DFT results

- V2CGe MAX phase, at 3 GPa: PBEsol mean atomic volume 11.4 Å³ per atom
- CdPdNiIn [F-43m]: HSEsol mean atomic volume 15.6 Å³ per atom
- ScFe2In [Fm-3m]: r2SCAN mean density of states in a window of roughly ±0.2 eV centred on EF 1.110 states/eV per atom, Fermi velocity averaged over the Fermi surface 2.336 10⁵ m/s, spin polarization P close to the Fermi level -61.24 %, max. atomic spin moment ms 2.881 Bohr magnetons
- Li2O [P42/mnm]: rigid-ion Morse (force field) mean atomic volume 10.0 Å³ per atom; vs experimental value: Li2O (Fm-3m): volume = 8.19 Å³/atom (diffraction)
- Pb2MgSnS4 [Pmm2]: r2SCAN ΔEf -0.81 eV atom⁻¹
- Ba2Al3Si [P-6m2], on the lattice of Ba2Ga3Si: HSE06 calculated energy gap 0.00 eV
- Ga2AlBSb4 [P3m1]: vdW-DF3-opt1 ΔEf 0.12 eV atom⁻¹
- Cs3ClBr2 [P-3m1]: HSE06 calculated Eg^dir 5.535 eV